crystal & symmetry & method & remark & result & expt. \\
\hline
CoV$_3$(PO$_4$)$_6$ & P1 & r2SCAN+U & - & pressure derivative of the band gap 12.5 meV/GPa; theoretical dE_g/d ln V -0.78 eV; theoretical direct band gap deformation potential ∂E$_g$,dir/∂ln V -0.57 eV; fractional change in magnetic moment per fractional change in volume 0.06; hydrostatic bulk modulus 62.0 GPa & - \\
Cu$_2$FeScO$_4$ & P$\bar{3}$m1 & r2SCAN+U & - & pressure derivative of the band gap 5.1 meV/GPa; theoretical dE_g/d ln V -0.74 eV; theoretical direct band gap deformation potential ∂E$_g$,dir/∂ln V -0.93 eV; fractional change in magnetic moment per fractional change in volume 0.07; hydrostatic bulk modulus 145 GPa & - \\
LiC3O3N3H3Cl & R3m & r2SCAN+rVV10 & - & pressure derivative of the band gap -12.7 meV/GPa; theoretical dE_g/d ln V 0.32 eV; theoretical direct band gap deformation potential ∂E$_g$,dir/∂ln V 0.20 eV; hydrostatic bulk modulus 24.9 GPa & - \\
C12H14O2S & P-1 & r2SCAN+rVV10 & - & pressure derivative of the band gap -143 meV/GPa; theoretical dE_g/d ln V 1.83 eV; theoretical direct band gap deformation potential ∂E$_g$,dir/∂ln V 1.53 eV; hydrostatic bulk modulus 12.8 GPa & - \\
BaBiO(AsO$_4$) & C2/m & r2SCAN & - & pressure derivative of the band gap 31.0 meV/GPa; theoretical dE_g/d ln V -1.69 eV; hydrostatic bulk modulus 54.6 GPa & - \\
stishovite (SiO2) & P42/mnm & r2SCAN & - & pressure derivative of the band gap 52.5 meV/GPa; theoretical dE_g/d ln V -15.9 eV; theoretical direct band gap deformation potential ∂E$_g$,dir/∂ln V -15.9 eV; hydrostatic bulk modulus 303 GPa & bulk modulus 309.9 GPa (rutile-type (stishovite), 300 K, X-ray diffraction in diamond anvil cell) \\
K$_2$PbP$_4$O$_{12}$ & I$\bar{4}$ & r2SCAN & - & pressure derivative of the band gap 7.2 meV/GPa; theoretical dE_g/d ln V -0.21 eV; theoretical direct band gap deformation potential ∂E$_g$,dir/∂ln V -0.86 eV; hydrostatic bulk modulus 28.7 GPa & - \\
PdZrF$_6$ & R$\bar{3}$ & r2SCAN & - & pressure derivative of the band gap -33.5 meV/GPa; theoretical dE_g/d ln V 0.28 eV; theoretical direct band gap deformation potential ∂E$_g$,dir/∂ln V 0.32 eV; fractional change in magnetic moment per fractional change in volume -0.02; hydrostatic bulk modulus 8.3 GPa & - \\
AgMo$_3$O$_6$(PO$_4$)$_2$ & P2$_1$/m & r2SCAN+U & - & pressure derivative of the band gap -21.0 meV/GPa; theoretical dE_g/d ln V 1.21 eV; theoretical direct band gap deformation potential ∂E$_g$,dir/∂ln V 1.20 eV; fractional change in magnetic moment per fractional change in volume 0.08; hydrostatic bulk modulus 57.5 GPa & - \\
KPrO$_2$ & R$\bar{3}$m & r2SCAN & 4f levels left out & pressure derivative of the band gap -6.0 meV/GPa; theoretical dE_g/d ln V 0.43 eV; theoretical direct band gap deformation potential ∂E$_g$,dir/∂ln V 1.19 eV; hydrostatic bulk modulus 71.9 GPa & - \\
Ca$_2$CrTiO$_6$ & P2$_1$/c & r2SCAN+U & - & pressure derivative of the band gap 0.6 meV/GPa; theoretical dE_g/d ln V -0.12 eV; theoretical direct band gap deformation potential ∂E$_g$,dir/∂ln V 0.03 eV; fractional change in magnetic moment per fractional change in volume 0.45; hydrostatic bulk modulus 193 GPa & - \\
C$_{21}$H$_{25}$NO$_6$ & P1 & r2SCAN+rVV10 & - & pressure derivative of the band gap -133 meV/GPa; theoretical dE_g/d ln V 1.16 eV; theoretical direct band gap deformation potential ∂E$_g$,dir/∂ln V 1.16 eV; hydrostatic bulk modulus 8.7 GPa & - \\
Mn$_2$SnS$_4$ & Cmmm & r2SCAN & - & pressure derivative of the band gap -65.8 meV/GPa; theoretical dE_g/d ln V 3.84 eV; theoretical direct band gap deformation potential ∂E$_g$,dir/∂ln V 3.85 eV; fractional change in magnetic moment per fractional change in volume 0.21; hydrostatic bulk modulus 58.4 GPa & - \\
CaSc$_2$TiO$_6$ & R3 & r2SCAN & - & pressure derivative of the band gap 12.4 meV/GPa; theoretical dE_g/d ln V -2.11 eV; theoretical direct band gap deformation potential ∂E$_g$,dir/∂ln V -2.31 eV; hydrostatic bulk modulus 170 GPa & - \\
Zr$_2$ON$_2$ & P1 & r2SCAN & - & pressure derivative of the band gap -4.4 meV/GPa; theoretical dE_g/d ln V 0.93 eV; theoretical direct band gap deformation potential ∂E$_g$,dir/∂ln V 0.17 eV; hydrostatic bulk modulus 212 GPa & - \\
C$_{12}$H$_{14}$N$_2$O$_3$S & P$\bar{1}$ & r2SCAN+rVV10 & - & pressure derivative of the band gap -89.8 meV/GPa; theoretical dE_g/d ln V 1.11 eV; theoretical direct band gap deformation potential ∂E$_g$,dir/∂ln V 1.15 eV; hydrostatic bulk modulus 12.4 GPa & - \\